When Sc2PtSi [Amm2] is calculated with RPA on RPBE's orbitals, for r²SCAN+rVV10's lowest face, the surface energy γ (RPA) is 1.41 J/m^2.
We ran r2SCAN on Cs2PdC2 [P-3m1] and found that its crystal density is 4.46 g/cm^3, its formation energy with respect to competing phases is 1 meV/atom and its energy of cohesion is 4.19 eV atom⁻¹.
We ran a hydrogen-like model (on r²SCAN's band mass) on interstitial Cu in ordered In1.5Ga0.5O3 [Ia-3] (remark: a hydrogen-like estimate) and found that its DD-RSH-CAM donor transition level below the conduction band minimum is 0.02 eV.
We ran HSE06 on AgCu7In8S16 [I-4] and found that its magnetic moment per atom is 0.0 Bohr magnetons per atom.
When NiAuSb2 [P-3m1] is calculated with r2SCAN, the volume is 20 Å3/atom.
When Hf3Si2 [P4/mbm] is calculated with r2SCAN, the proportion of the equilibrium crystal habit covered by {001} faces is 0.9 %.
We ran the study of adsorption in HSE06 (starting from r²SCAN's structures) on the (310) surface of YZr4N4 [I4/m] and found that its ΔE_H* (HSE06) is -0.78 eV, its ΔE_Cl* (HSE06) is -2.76 eV and its HSE06 adsorption energy of H relative to that of Cl is 1.98 eV.
We ran HSE06 on InTa3O9 [C2/c] and found that its volume is 19 Å3/atom.
We ran r²SCAN, averaged at 300 K, over all directions on Rb2SiS3 [C2/m] and found that its mean hole effective mass mh* is 6.42 mₑ.
When the (01-12) surface plane of eta-Hf3N2 [R-3m] is calculated with r2SCAN, the workfunction is 3.6 eV.
We ran a fit to the RPA's screening (on r²SCAN's bands) on B3 BeSe and found that its range-separation parameter is 1.27 Å⁻¹.
When a neutral N vacancy in rock-salt TiN [Fm-3m] is calculated with r²SCAN with the RPA's correction, the RPA-corrected nitrogen vacancy formation energy is 2.84 eV.
We ran r2SCAN on the (100) surface plane of LaNiSi2 [Cmcm] (spin-restricted) and found that its surface energy per unit area is 1.5 J/m^2.
When In2O3 (Ia-3) is measured, the electronic permittivity is 4.5. We ran r2SCAN on cubic In2O3 and found that its ε_elec from r2SCAN is 4.32.
In experiments on SrGa2Te4 (I4/mcm), the band gap is 0.93 eV (powder, 295 K, diffuse reflectance). When SrGa2Te4 [Cccm] (start: r²SCAN) is calculated with G₀W₀@r²SCAN, the minimum direct gap from r²SCAN-based G₀W₀ is 1.67 eV and the G₀W₀/r²SCAN gap difference Eg(direct) − Eg(fundamental) is 0.14 eV.
In experiments on Nb2SiTe4 (monoclinic layered, P21/c), the band gap is 0.3 eV (single crystal, 77 K, ARPES). We ran HSE06 on Nb2SiTe4 [P-1] and found that its calculated band gap is 0.4 eV.